According to r2SCAN, La8AsP3Sb4 (space group I4/mmm) (using the Y8AsP3Sb4 cell parameters) has a nearest-neighbor distance averaged over all atoms of 2.981 Å and an average nearest-neighbor distance at the 6-coordinate La site of 2.991 Å.
According to HISS, TaPd (space group Pm-3m) has a calculated bandgap of 0.00 eV.
According to r2SCAN-L, AgAlTe2 (space group I-42d) has a me* of 0.14 m_0.
When C8H24Al2N2 (P21/c) is measured, the volume is 9.71 Å³/atom (293 K, diffraction). According to HSE06+D3, C8H24Al2N2 (space group P21/c) (remark: doubtful: two programs disagree under rVV10) has a volume per atom of 8.8 Å³/atom.
At the WC level, lanthanum niobate (space group I41/amd) (remark: doubtful) shows a direction-averaged hole mass mh (harmonic mean) of 1.579 m_0.
According to vdW-DF-cx, Pb2W2N5 (space group C2/m) (remark: doubtful: it includes the strain energy of another functional's geometry) has a heat of formation of -0.26 eV atom⁻¹.
According to PBEsol, RhPt5Ag4 (space group P4/mmm) has a stiffness matrix element C33 of 243.3 GPa, a stiffness matrix element C44 of 66.28 GPa, a Voigt-Reuss-Hill Poisson ratio ν_VRH of 0.368, a longitudinal wave speed cL in a polycrystal of 4.169 km/s, a transverse acoustic velocity vT in polycrystalline form of 1.903 km/s and a Debye temperature from elastic wave velocities of 256.5 K.
According to HSE06, MgCoPb (space group P4/nmm) has an average DOS within approximately ±0.2 eV of the Fermi level of 0.342 states/eV per atom, a modulus of rigidity (Hill average) of 26.67 GPa, a Young's modulus (Voigt–Reuss–Hill average) of 70.91 GPa, a stiffness matrix element C11 of 149.6 GPa, a stiffness matrix element C12 of 32.17 GPa and a stiffness matrix element C13 of 32.06 GPa.
At the MACE-MPA-0 (machine-learned potential) level, SnSi3Te8 (space group C2) shows a modulus of rigidity (Hill average) of 7.36 GPa, a Young's modulus (Voigt–Reuss–Hill average) of 18.65 GPa, a Voigt-Reuss-Hill Poisson ratio ν_VRH of 0.266, a longitudinal wave speed cL in a polycrystal of 2.220 km/s, a transverse acoustic velocity vT in polycrystalline form of 1.253 km/s and a Debye temperature from elastic wave velocities of 125.6 K.
According to PBEsol, Y3Pd2Hg4 (space group C2/m) has a volume per atom of 21.7 Å³/atom.
According to PBEsol+SOC, bcc antimony (at p = 2 GPa) has an average DOS within approximately ±0.2 eV of the Fermi level of 0.589 states/eV per atom and a mean Fermi velocity ⟨vF⟩ of 14.56 10⁵ m/s.
According to SCAN+rVV10, Sr2Bi2O7 (space group C2/m) has a calculated bandgap of 1.37 eV.